Computed values

crystal & symmetry & system & method & remark & result & lab value \\
\hline
CdCl2-type CoCl$_2$ & - & two-dimensional crystal, 2-layer stack & r2SCAN+rVV10 & - & electron affinity 5.40 eV & - \\
ordered Zn$_{0.5}$Cd$_{0.5}$Se$_{0.5}$S$_{0.25}$Te$_{0.25}$ & Pmm2, no. 25 & - & r²SCAN & doubtful & hole mass (harmonic mean over directions) 0.452 m_e & - \\
(11$\bar{2}$0)-oriented ordered Ga$_{0.75}$Al$_{0.25}$As surface & P3m1, no. 156 & thickness t = 6.0 Å & GGA-PBEsol & - & ionization potential 5.38 eV & - \\
Ruddlesden-Popper Ba$_2$ZrO$_4$ & I4/mmm, no. 139 & - & rigid-ion Morse (force field) & - & volume 17.0 Å³ per atom & volume = 17.16 Å³/atom (diffraction) \\
Pt$_6$LiPd$_3$ & Pm, no. 6 & - & optB88-vdW & doubtful: it includes the strain energy of another functional's geometry & energy of mixing from Pt3Pd2 and Pt3Li2 in the R-3m structure -25.36 meV/atom & - \\
ordered In$_{0.5}$Al$_{0.5}$As$_{0.25}$Sb$_{0.75}$ & R3m, no. 160 & indium-site lead (site 1 of 2), sublattice concentration 1/8 & vdW-DF-C09 & - & density of states within about 0.4 eV of the Fermi level 0.112 states/eV per atom & - \\
HfTa$_2$C$_3$ & P2/m, no. 10 & neutral missing tantalum atom (site 2 of 3), 24-atom host supercell & GGA-PBEsol & - & mean outward shift of the defect site's first shell of neighbours 0.068 Å; largest shift of a host atom 0.089 Å & - \\
(101)-oriented PdPb$_2$ surface & I4/mcm, no. 140 & thickness t = 11.1 Å & DFT-LDA & - & work function 4.13 eV & - \\
MgZn2-type ZrOs$_2$ & - & zirconium-site hafnium, sublattice concentration 1/12 & GGA-PBEsol & - & density of states within about 0.4 eV of the Fermi level 0.889 states/eV per atom & - \\
ordered Hf$_{0.5}$Ti$_{0.5}$C & P4/mmm, no. 123 & - & DFT-LDA & - & density of states within about 0.4 eV of the Fermi level 0.164 states/eV per atom & - \\
(11$\bar{2}$0)-oriented anti-CdCl2-type Y$_2$C surface & - & thickness t = 5.4 Å & r²SCAN & doubtful: it includes the strain energy of another functional's geometry & surface energy 1.51 J/m² & - \\
zinc-blende BP & F-43m & - & GGA-PBE & - & lattice constant a 4.546 Å; density 2.954 g/cm³; mean distance to the nearest neighbour 1.969 Å; mean distance from B to its 4 nearest neighbours 1.969 Å & a = 4.538 Å (sphalerite, 298 K, low-temperature form), density = 2.97 g/cm³ (cubic) \\